formula; symmetry; system; theory; result; experiment
tin molybdenum sulfide SnMoS4; Pmma; -0.8% biaxial strain parallel to (010); rev-vdW-DF2; "cell parameter a 10.66 Å; unit-cell edge length b 3.412 Å; lattice constant c 6.514 Å; D_calc 4.807 g/cc; average distance from each atom to its closest neighbor 2.439 Å; min. S–1NN distance 2.358 Å"; -
CaIrGaSn intermetallic; Cmc2_1; pressurized to 0.5 GPa; r²SCAN; "cell parameter a 4.272 Å; unit-cell edge length b 10.57 Å; lattice constant c 7.263 Å; D_calc 8.518 g/cc; average distance from each atom to its closest neighbor 2.718 Å; min. Ga–1NN distance 2.607 Å"; -
Zr3Ni4Ge2Si2; Immm; +2% biaxial strain in the (010) plane; r²SCAN; "cell parameter a 3.950 Å; unit-cell edge length b 6.344 Å; lattice constant c 13.09 Å; D_calc 7.189 g/cc; average distance from each atom to its closest neighbor 2.486 Å; min. Si–1NN distance 2.357 Å"; -
niobium tungsten carbide NbWC2; Pmm2; [100] axis strained uniaxially by +2%; r²SCAN; "cell parameter a 2.909 Å; unit-cell edge length b 8.947 Å; lattice constant c 5.136 Å; D_calc 11.21 g/cc; average distance from each atom to its closest neighbor 2.228 Å; min. W–1NN distance 2.211 Å"; -
palladium silicide Pd6Si; P4/mmm; pressurized to 4 GPa; r²SCAN; "cell parameter a 3.887 Å; lattice constant c 6.838 Å; D_calc 10.71 g/cc; average distance from each atom to its closest neighbor 2.499 Å; min. Pd–1NN distance 2.399 Å; longest center-to-vertex distance in the Pd coordination polyhedron 2.798 Å"; -
C16H12N2O8PtS4; P-1; at 2 GPa; r2SCAN+D3(BJ); "cell parameter a 7.469 Å; unit-cell edge length b 7.805 Å; lattice constant c 8.699 Å; D_calc 2.601 g/cc; average distance from each atom to its closest neighbor 1.214 Å; min. Pt–1NN distance 2.289 Å"; C16H12N2O8PtS4 (P-1): a = 7.701, b = 8.451, c = 8.682 Å (173 K, X-ray diffraction, on the paper's own axes)
Ga5InP2Sb4; P3m1; +1.5% biaxial strain parallel to (0001); r²SCAN; "cell parameter a 4.275 Å; lattice constant c 20.88 Å; D_calc 5.088 g/cc; average distance from each atom to its closest neighbor 2.555 Å; min. P–1NN distance 2.377 Å; longest center-to-vertex distance in the P coordination polyhedron 2.561 Å"; -
hafnium titanium tin sulfide HfTiSnS6; R-3; -; r2SCAN+rVV10; "cell parameter a 6.208 Å; lattice constant c 35.24 Å; D_calc 4.552 g/cc; average distance from each atom to its closest neighbor 2.481 Å"; -
VMnFeGa; F-43m; +2.4% uniaxial strain along [111]; GGA-PBEsol; "cell parameter a 5.710 Å; D_calc 8.263 g/cc; average distance from each atom to its closest neighbor 2.454 Å; min. Mn–1NN distance 2.452 Å; longest center-to-vertex distance in the Mn coordination polyhedron 2.532 Å; average Poisson strain -0.582 %"; -
zirconium tungsten silicide Zr2WSi2; P4/mbm; -; r²SCAN; "cell parameter a 6.698 Å; lattice constant c 3.796 Å; D_calc 8.239 g/cc; average distance from each atom to its closest neighbor 2.562 Å; min. Si–1NN distance 2.424 Å; longest center-to-vertex distance in the Si coordination polyhedron 2.795 Å"; -
C8H8N2O2; C2/c; pressurized to 1.5 GPa; r2SCAN+D3(BJ); "cell parameter a 9.476 Å; unit-cell edge length b 10.57 Å; lattice constant c 7.499 Å; D_calc 1.652 g/cc; average distance from each atom to its closest neighbor 1.116 Å; min. C–1NN distance 1.080 Å"; C8H8N2O2 (C2/c): a = 10.186, b = 11.051, c = 7.654 Å (133 K, on the paper's own axes)
hafnium tin sulfide HfSnS4; C2/m; -; HSE06+D3; "cell parameter a 13.61 Å; unit-cell edge length b 3.622 Å; lattice constant c 6.350 Å; D_calc 5.053 g/cc; average distance from each atom to its closest neighbor 2.534 Å; conventional unit cell angle β 116.7 °"; -